Within r2SCAN+rVV10, GeB2O3F2 (Cm) is found to have a lattice constant a of 4.415 Å, a lattice constant b of 7.647 Å, a lattice constant c of 4.522 Å, a density of 3.921 g/cm³, a mean distance to the nearest neighbour of 1.514 Å and a mean distance from Ge to its 3 nearest neighbours of 2.056 Å.

The neutral gadolinium vacancy (site 3 of 4) in Ba3 Gd4 O9 (R3) (32 atoms per supercell) was studied in r2SCAN (remark: doubtful), where its calculated widest gap near the Fermi level equals 2.630 eV and its calculated gap between filled and empty levels equals 0.000 eV.

Within HSE06, the neutral zinc vacancy (site 2 of 3) in Pd4 Sr2 Zn5 (Fmmm) (relative to the pure elements, supercell of 33 atoms) (remark: doubtful: it includes the strain energy of another functional's geometry) is found to have a defect formation energy of 1.24 eV.

Within HSE06, Al2 Cu1 Fe1 Ir2 Ti2 (P4̄m2) is found to have a density of states within about 0.4 eV of the Fermi level of 0.263 states/eV per atom.

Experiment gives Ni2 Sn1 Zr1 (Fm-3m) a volume of 15.45 Å³/atom (diffraction). Within r2SCAN, Ni2 Sn1 Zr1 (P6₃/mmc) is found to have a volume of 15.8 Å³/atom.

The neutral antimony vacancy (next to 3 Cu) in Cu1 Ni1 Sb2 Sr2 (P6̄m2) (relative to the pure elements, supercell of 24 atoms) was studied in PET-OMat-S (machine-learned potential), where its defect formation energy equals 2.95 eV.

Within LDA, tetragonal AgInSe₂ (remark: doubtful: the k-points may have missed a band edge, or a crossing of bands) is found to have a calculated gap between filled and empty levels of 0.168 eV.

A slab model of the (110) surface of Ir1 Mn1 Ti1 Zn1 (approximately 8 Å thick, with Hf on the outermost Ti sites) was studied in r2SCAN, where its work function equals 4.50 eV.

Within B1WC, ordered Ga₀.₆Al₀.₄As₀.₂P₀.₆Sb₀.₂ (C2) (remark: doubtful: it includes the strain energy of another functional's geometry) is found to have an energy of mixing from Ga3Al2P4Sb and Ga3Al2As4Sb in the Imm2 structure of 2.886 meV/atom.

Within r2SCAN+rVV10, the (110) surface of Pb6 S5 Te1 (P2/m) (11.0-Å-thick slab) is found to have an ionization energy of 5.03 eV.

Within r2SCAN+D3(BJ)-ATM+SOC, CaRh6Ge3Sb (P-6m2) is found to have a density of states within about 0.4 eV of the Fermi level of 0.380 states/eV per atom.

Within HSE06, the (010) surface of Li3TaO4 (C2/m) (4.6 Å film) is found to have an ionization energy of 6.77 eV.